DFT results

TM run on tetragonal Cd₂MgS₃ in I4̄m2, tetragonal finished: volume = 24.2 Å³ per atom
HSE06 run on orthorhombic Nb₈Tl in Fmmm, orthorhombic finished: volume = 18.3 Å³ per atom
r²SCAN+rVV10 run on AgAlSiTe4 in I-4 finished: volume = 30.3 Å³ per atom
r²SCAN+D3(BJ) run on AlGeS in R-3m finished: volume = 22.0 Å³ per atom
BEEF-vdW run on CdI2-type silicon disulfide finished: volume = 19.6 Å³ per atom; vs experiment: SiS2 (I-42d): volume = 21.34 Å³/atom (diffraction)
SevenNet-0 (machine-learned potential) run on cubic AlMnNiRu in F4̄3m, cubic, +0.75% uniaxial strain along [001] finished: volume = 12.8 Å³ per atom
r²SCAN+rVV10 run on rhombohedral FeLiO₆Zr₂ in R3, rhombohedral finished: volume = 11.4 Å³ per atom
HSE06 run on hexagonal O₂RbSc in P6₃/mmc, hexagonal, -2% uniaxial strain along [1-100] finished: volume = 14.4 Å³ per atom; vs experiment: unstrained O2RbSc (P63/mmc): volume = 14.63 Å³/atom (diffraction)